First-principles data

As measured, CuCl (P63mc) has a volume of 21.25 Å³/atom (diffraction). With PBE+D3(BJ), we obtain for wurtzite CuCl a cell volume per atom of 19 Å^3/atom.
With PBE, we obtain for B₂PN in P4̄m2 ((001) biaxial strain, ε = -2.4%) an average electron effective mass of 0.26 m₀.
In experiments on unstrained SiC (6H, P63mc), the density is 3.21 g/cm³ (calculated from cell, X-ray). In experiments on unstrained SiC (P3m1), a = 3.08, c = 35.277 Å (diffraction). Calculations on 14H-SiC in P3m1 ((0001) biaxial strain, ε = +0.8%) with PBEsol yield a unit-cell parameter a of 3.109 Å, a unit-cell parameter c of 35.24 Å, a calculated density of 3.159 g/cc, a mean nearest-neighbour distance of 1.895 Å, a distance from silicon to the closest atom in its first coordination shell of 1.893 Å and a maximum distance from Si to its first-shell neighbors of 1.901 Å.
Calculations on Na₂TaNbO₆ in R3 with MACE-MPA-0 (machine-learned potential) yield an incompressibility of 111 GPa.
In experiments on unstrained CsVBr3 (CsNiCl3 type, P63/mmc), the ordered moment is 1.8 μB (for V, extrapolated to 0 K, neutron diffraction). Calculations on CsVBr3 in P63/mmc (+4.5% biaxial strain in the (10-10) plane) with PBE (remark: not the ground state) yield a largest atomic spin magnetic moment of 3.177 μB.
With r²SCAN, we obtain for ZrRu₃Si₂Ge₂ in Pm an E_f of -0.4 eV per atom.
With PET-MAD-S 1.6+D3(BJ) (machine-learned potential), we obtain for alpha-PtO₂ in P3̄m1 ((0001) biaxial strain, ε = +2.4%) a total energy per atom referenced to zero strain of 17.80 meV per atom and a ⟨σ∥⟩ (tension positive) of 10.47 GPa.
Calculations on TaWMo₄P₆ in Pmm2 ((010) biaxial strain, ε = +1.6%) with PET-MAD-S 1.6 (machine-learned potential) yield a total energy per atom referenced to zero strain of 7.739 meV per atom and a ⟨σ∥⟩ (tension positive) of 5.202 GPa.